DFT results

We ran DFT-HSE06 on rutile-type ZrO2 (P42/mnm) (+1.2% biaxial strain in the (001) plane) and found that its calculated minimum vertical band gap is 5.248 eV. As measured, unstrained ZrO2 (monoclinic, P21/c) has a smallest direct gap of 5.3 eV (electron energy loss spectroscopy).
We ran HSE06@PBE on a two-dimensional crystal of ordered W0.5Mo0.5S2 (+2% uniaxial strain in its plane, at right angles to a shortest lattice vector, other dimensions held) and found that its calculated minimum vertical band gap is 2.145 eV.
When 2H-CuAlO2 is calculated with DFT-HSE06, the calculated minimum vertical band gap is 3.946 eV.
When Ag1 Mg1 N1 Sr1 (No. 216) is calculated with DFT-HSE06 (remark: doubtful: the k-points may have missed a band edge, or a crossing of bands), the calculated minimum vertical band gap is 0.220 eV.
We ran DFT-PBEsol on ordered GaP0.875As0.125 (No. 146) (-2% biaxial strain in the (0001) plane) and found that its calculated minimum vertical band gap is 0.161 eV.
When Ba2 O6 Sc1 Ta1 (No. 123) is calculated with DFT-PBE, the calculated minimum vertical band gap is 1.305 eV. Experimentally, Ba2 O6 Sc1 Ta1 (Fm-3m) has a band gap of 4.66 eV (powder, diffuse reflectance).
We ran DFT-PBEsol on a two-dimensional crystal of ordered MoS0.5Se1.5 (+3% uniaxial strain along a shortest lattice vector, other dimensions held) and found that its calculated minimum vertical band gap is 1.449 eV.
When Ag1 Ca1 Mg1 N1 (No. 216) is calculated with DFT-HSE06 (remark: doubtful: the gap is so narrow that the bands may be crossed or inverted), the calculated minimum vertical band gap is 0.099 eV.
When hexagonal GeO2 (+3% biaxial strain in the (0001) plane, other dimensions held) is calculated with LAK, the calculated minimum vertical band gap is 3.935 eV. As measured, unstrained GeO2 (hexagonal, quartz type, P3121) has a band gap of 6.6 eV.
When ordered MgS0.6Te0.4 (No. 160) is calculated with DFT-PBE, the calculated minimum vertical band gap is 1.358 eV.
We ran HSE06@PBE on Al1 In1 O5 Zn2 (No. 194) (+2% biaxial strain in the (0001) plane) and found that its calculated minimum vertical band gap is 3.439 eV.
We ran r2SCAN+rVV10 on Na1 Nb1 O6 Sb2 (No. 99) (at 4 GPa) and found that its calculated minimum vertical band gap is 1.460 eV.
We ran HSE06@PBE on ordered Sn0.5Ge0.5Se0.5Te0.5 (No. 160) and found that its calculated minimum vertical band gap is 0.647 eV.
When KLaAu4O8 (I-4) is calculated with BLYP+D3(BJ), the calculated minimum vertical band gap is 1.636 eV.
When Al1 Cs2 H6 Li1 (No. 225) is calculated with GW (G₀W₀@PBE), the calculated minimum vertical band gap is 4.597 eV.
We ran DFT-r2SCAN on α-Ga4GeO8 (C2/m) and found that its calculated minimum vertical band gap is 2.835 eV.
When ordered MgBr1.5I0.5 (No. 156) (+1.5% uniaxial strain along [11-20]) is calculated with HSE06@PBE, the calculated minimum vertical band gap is 3.925 eV.
When O6 Si2 Sn1 (No. 5) is calculated with HSE06@PBE, the calculated minimum vertical band gap is 5.279 eV.
When SnGeBi4S8 (C2/m) is calculated with HSE06@PBE, the calculated minimum vertical band gap is 1.037 eV.
When Al1 Ba2 O6 Ta1 (No. 123) is calculated with HSEsol, the calculated minimum vertical band gap is 2.576 eV.
When 2H-Si0.5Ge0.5 (+4.5% biaxial strain in the (0001) plane, other dimensions held) is calculated with PBE0, the calculated minimum vertical band gap is 1.053 eV.
We ran RPBE+D3 on Al1 As6 In5 (No. 156) (on the lattice of In5AlP6) and found that its calculated minimum vertical band gap is 0.429 eV.
When ZnTa2O6 (C2/m) (at 5 GPa) is calculated with DFT-PBEsol, the calculated minimum vertical band gap is 3.747 eV. As measured, ZnTa2O6 (Pbcn) at ambient pressure has a band gap of 4.36 eV.
When Al2 N1 P1 (No. 156) (on the lattice of Ga2NP) is calculated with DFT-HSE06, the calculated minimum vertical band gap is 0.471 eV.
When K1 O4 Sc1 Si1 (No. 173) is calculated with DFT-r2SCAN, the calculated minimum vertical band gap is 4.872 eV.
When FeSi-type RuSi (P213) (-1.5% uniaxial strain along [111]) is calculated with HSE06@PBE (remark: doubtful: the step to a band edge, which was taken from another method's bands, may not hold here), the calculated minimum vertical band gap is 0.407 eV. In experiments on unstrained RuSi (P213), the band gap is 0.31 eV (activated resistivity).
When Al2 Ga1 P3 (No. 21) (-3% biaxial strain in the (010) plane) is calculated with DFT-PBEsol, the calculated minimum vertical band gap is 1.217 eV.
We ran revPBE on zincblende GaP (No. 216) and found that its calculated minimum vertical band gap is 1.993 eV. In the lab, GaP (F-43m) shows a smallest direct gap of 2.77 eV (298 K, spectroscopic ellipsometry).
When B1 N1 (No. 187) (at 0.5 GPa) is calculated with HSE06@PBE, the calculated minimum vertical band gap is 5.781 eV. In experiments on B1 N1 (hexagonal layered, P63/mmc), the smallest direct gap is 6.36 eV (film, 300 K, photocurrent excitation spectroscopy).
We ran DFT-PBE on perovskite-type RbNbO3 (No. 38) (-4.5% biaxial strain in the (001) plane, other dimensions held) and found that its calculated minimum vertical band gap is 3.629 eV.
We ran DFT-PBE on a two-dimensional crystal of Cd1 O2 Pb1 (+2% biaxial strain in its plane) and found that its calculated minimum vertical band gap is 2.883 eV.
We ran DFT (LDA) on ordered Zr0.5Ti0.5O2 (No. 8) and found that its calculated minimum vertical band gap is 3.284 eV. Measurements on Zr0.5Ti0.5O2 (alloy, Pbcn) find a band gap of 3.65 eV (diffuse reflectance at room temperature).